First-principles data

* Sc₅Ge₃ (space group P6₃/mcm, No. 193): GGA-PBEsol V/N 19.5 A^3/atom
* hcp Zn (space group P63/mmc): GGA-PBEsol V/N 14.1 A^3/atom; vs measured: volume 15.21 Å³/atom (diffraction)
* rhodium monosilicide (space group P2₁/c, No. 14): HSE V/N 12.9 A^3/atom; vs measured: volume 13.04 Å³/atom (diffraction)
* TmPt₂ (space group Fd3̄m, No. 227): optB86b-vdW V/N 18.2 A^3/atom; vs measured: volume 17.97 Å³/atom (diffraction)
* L21 Cu₂NiSn: OFR2 V/N 13.3 A^3/atom; vs measured: volume 13.26 Å³/atom (diffraction)
* CsCl-type LaAg (space group Pm3̄m, No. 221): revTPSS V/N 26.8 A^3/atom; vs measured: volume 26.58 Å³/atom (diffraction)
* wurtzite CdS (space group P63mc): PET-OMat (a learned potential that was trained on PBE), at its own relaxed structure and not DFT's V/N 26.2 A^3/atom; vs measured: volume 25.12 Å³/atom (diffraction)
* BeTe (space group F-43m): GGA-PBEsol V/N 22.2 A^3/atom